First-principles data

Crystal  Symmetry  System  Functional  Calculated band gap [eV]  experiment
rhombohedral Rb₂Sn₂O₃  R3̄m, #166  -  HSE06 hybrid DFT  1.65  -
trigonal Li₂MgO₂  P3̄m1, #164  -  HSE06 hybrid DFT  6.88  -
monoclinic Rb₂ZnGeO₄  Pc, #7  -  GW (G0W0 from r²SCAN)  5.74  -
alpha-GeSe  Pnma  -  HSE06 with spin-orbit coupling  0.20  band gap 1.13 eV (single crystal, room-temperature absorption)
Ir3Se8  R-3  -  r2SCAN meta-GGA  0.00  -
triclinic Ca₈Si₁₉O₄₀F₁₂  P1, #1  -  DFT (PBEsol)  4.42  -
cubic antiperovskite Ca₃SbN  -  start: r²SCAN  GW (G0W0 from r²SCAN)  1.49  -
rhombohedral Ca₂SbI  R3̄m, #166  -  HSE06 hybrid DFT  1.73  -
cubic CaF₂  -  -  r2SCAN meta-GGA  8.03  band gap 12.2 eV (fluorite, low temperature)
rhombohedral Sn₄As₂Te  R3̄m, #166  -  vdW-DF-cx  0.00  -
tetragonal Be₂GeSe₄  I4̄, #82  -  HSE06 hybrid DFT  1.83  -
tetragonal La₂O₂Se  I4/mmm, #139  -  DD-r²SCANH with spin-orbit coupling  3.89  -